First-principles data

According to LDA, IrSbS (Pmn2$_{1}$, No. 31) has a formation energy of -0.55 eV atom⁻¹. According to rSCAN, a nanosheet of Li$_{3}$AuH$_{4}$O$_{4}$ (Cm, No. 8) (thickness 1 layer) (remark: doubtful: it includes the strain energy of another functional's geometry) has a formation energy of -1.22 eV atom⁻¹. At the PET-OMat-S (machine-learned potential) level, YSc$_{3}$In$_{2}$N$_{6}$ (yttrium scandium indium nitride) (C2/m, No. 12) shows a formation energy of -1.13 eV atom⁻¹. According to PBEsol, CuS$_{2}$ (copper sulfide) (Pnnm, No. 58) (remark: doubtful: it includes the strain energy of another functional's geometry) has a formation energy of -0.18 eV atom⁻¹. At the PET-OMat-S (machine-learned potential) level, TaRuNiAl (P4mm) shows a formation energy of -0.46 eV atom⁻¹. According to PBEsol, wurtzite AlN (P63mc) (remark: doubtful: it includes the strain energy of another functional's geometry) has a formation energy of -1.52 eV atom⁻¹. In the lab, it shows a formation enthalpy of -76.5 kcal/mol (298 K). At the SevenNet-l3i5 (machine-learned potential) level, AlHf$_{2}$NbO$_{8}$ (aluminum hafnium niobium oxide) (I$\bar{4}$, No. 82) shows a formation energy of -3.10 eV atom⁻¹. At the RPBE level, a nanosheet of BiSbS$_{3}$ (remark: doubtful: it includes the strain energy of another functional's geometry) shows a formation energy of -0.22 eV atom⁻¹. At the LDA level, Ag6GaSn (P-6m2) (remark: doubtful: it includes the strain energy of another functional's geometry) shows a formation energy of 0.01 eV atom⁻¹. At the PBEsol level, a nanosheet of orthorhombic WTe$_{2}$ (thickness 1 layer) (remark: doubtful: it includes the strain energy of another functional's geometry) shows a formation energy of 0.00 eV atom⁻¹. At the PBE+D3(BJ) level, Hf4S4TeSe3 (P1) (remark: doubtful: it relaxed to a cell whose proportions differ from the given one's by over 8%) shows a formation energy of -1.45 eV atom⁻¹. At the r2SCAN level, BaCaZr$_{2}$O$_{6}$ (barium calcium zirconium oxide) (I$\bar{4}$2m, No. 121) shows a formation energy of -3.60 eV atom⁻¹. At the LDA level, a nanosheet of SnGeBi$_{4}$Se$_{8}$ (Cm, No. 8) (thickness 1 layer) (remark: doubtful: it includes the strain energy of another functional's geometry) shows a formation energy of -0.33 eV atom⁻¹. At the PBE+D3(BJ) level, HfPtSe$_{4}$ (hafnium platinum selenide) (C2/m, No. 12) shows a formation energy of -0.81 eV atom⁻¹. According to PBE+D3, rhombohedral LaGaO3 (R-3c) has a formation energy of -2.69 eV atom⁻¹. At the SevenNet-0+D3(BJ) (machine-learned potential) level, ordered Ta$_{1.5}$Nb$_{0.5}$O$_{5}$ (Pm, No. 6) (remark: doubtful: it relaxed to a cell whose proportions differ from the given one's by over 8%) shows a formation energy of -2.69 eV atom⁻¹. At the PBE level, La3Pd2 (R-3) (remark: doubtful: it includes the strain energy of another functional's geometry) shows a formation energy of -0.64 eV atom⁻¹. At the PBE level, Mo$_{4}$W$_{2}$C$_{3}$Si$_{3}$ (P321, No. 150) (remark: doubtful: it includes the strain energy of another functional's geometry) shows a formation energy of -0.08 eV atom⁻¹. At the PBE level, ordered Cd$_{0.5}$Hg$_{0.5}$S (P3m1, No. 156) shows a formation energy of -0.40 eV atom⁻¹. At the PBEsol level, B1 ScS shows a formation energy of -2.02 eV atom⁻¹. Measurements on it find a formation enthalpy of -413 kJ/mol (powder, 298 K, mass-loss Knudsen effusion). At the PET-OMAD-S (machine-learned potential) level, BiSbSTe2 (Cm) shows a formation energy of -0.22 eV atom⁻¹. At the PBE level, orthorhombic PdGe (remark: doubtful: it includes the strain energy of another functional's geometry) shows a formation energy of -0.41 eV atom⁻¹. According to MACE-MPA-0+D3(BJ) (machine-learned potential), CdMg3O4 (Cm) has a formation energy of -2.39 eV atom⁻¹. According to PET-OMat-S (machine-learned potential), In$_{3}$Ga$_{3}$AsSb$_{5}$ (Cm, No. 8) has a formation energy of -0.13 eV atom⁻¹. According to WC, GeO$_{2}$ (P6$_{3}$22, No. 182) (remark: doubtful: it includes the strain energy of another functional's geometry) has a formation energy of -1.56 eV atom⁻¹. In experiments on GeO2 (hexagonal, P3121), the formation enthalpy is -537.6 kJ/mol. According to PBEsol, Nb$_{2}$O$_{5}$ (niobium oxide) (Pmmn, No. 59) has a formation energy of -2.76 eV atom⁻¹. Measurements on Nb2O5 (phase not stated) find a formation enthalpy of -1900.8 kJ/mol (298 K). According to MACE-MPA-0 (machine-learned potential), Ba2NbRuO6 (Fm-3m) has a formation energy of -2.50 eV atom⁻¹. At the PBE level, ordered In$_{0.5}$Ga$_{0.5}$Sb (Cm, No. 8) shows a formation energy of -0.12 eV atom⁻¹. According to PET-MAD-S 1.6 (machine-learned potential), SrC$_{2}$-I has a formation energy of -0.20 eV atom⁻¹. As measured, it has a formation enthalpy of -75 kJ/mol (tetragonal, 298.15 K). At the PET-OMat-S (machine-learned potential) level, Zr$_{3}$C$_{2}$ (zirconium carbide) (R3m, No. 160) shows a formation energy of -0.76 eV atom⁻¹. According to r2SCAN, Hg$_{3}$ZnSe$_{2}$TeS (Pm, No. 6) (remark: doubtful: it includes the strain energy of another functional's geometry) has a formation energy of -0.31 eV atom⁻¹. At the LDA level, MnCo2 (P-3m1) (remark: doubtful: it includes the strain energy of another functional's geometry) shows a formation energy of 0.00 eV atom⁻¹.